r²SCAN gives nickel (Ni) in Fm3̄m, #225 a total magnetic moment per atom of 0.7 μB/atom. Measurements on it find a saturation moment per atom of 0.606 μB (extrapolated to 0 K).
GGA-PBE predicts that Ni2Fe3 in Immm has a total magnetic moment per atom of 1.8 μB/atom. Experiment gives Fe0.6Ni0.4 (alloy, Fm-3m) a saturation moment per atom of 1.8 μB (experimental value quoted from Swartzendruber et al.).
GGA-PBE predicts that La₂CoZn₈ in P4/mmm, #123 has a total magnetic moment per atom of 0.0 μB/atom.
r2SCAN+rVV10 predicts that LaFeTe₃ in Pm3̄m, #221 has a total magnetic moment per atom of 0.7 μB/atom.
LDA predicts that ScTaFe3Pt3 in P-4m2 (+2% biaxial strain in the (001) plane) has a total magnetic moment per atom of 0.7 μB/atom.
GGA-PBEsol gives TiCo₂Al in P4/mmm, #123 a total magnetic moment per atom of 0.2 μB/atom. In experiments on TiCo2Al (Fm-3m), the saturation moment per atom is 0.177 μB (at 4.2 or 5 K).
r²SCAN gives CaFeAlO₄ in Ccc2, #37 a total magnetic moment per atom of 0.0 μB/atom.
RPBE gives rhombohedral lanthanum ferrite a total magnetic moment per atom of 0.7 μB/atom. In the lab, LaFeO3 (orthorhombic perovskite, Pnma) shows a saturation moment per atom of 0.0088 μB (single crystal, in a saturating field, weak ferromagnetic moment of canted antiferromagnet).
LDA gives Sr₂FeTaO₆ in P4/mmm, #123 a total magnetic moment per atom of 0.4 μB/atom.
GGA-PBE predicts that Ru₂PtNi in Cmmm, #65 (in the Fe₂PtNi lattice) has a total magnetic moment per atom of 0.0 μB/atom.
PBE+U gives Ba₃Os₂MnO₉ in P3m1, #156 a total magnetic moment per atom of 0.3 μB/atom.
GGA-PBE gives Co4B3 in C2/c (-0.5% uniaxial strain along [001]) a total magnetic moment per atom of 0.2 μB/atom.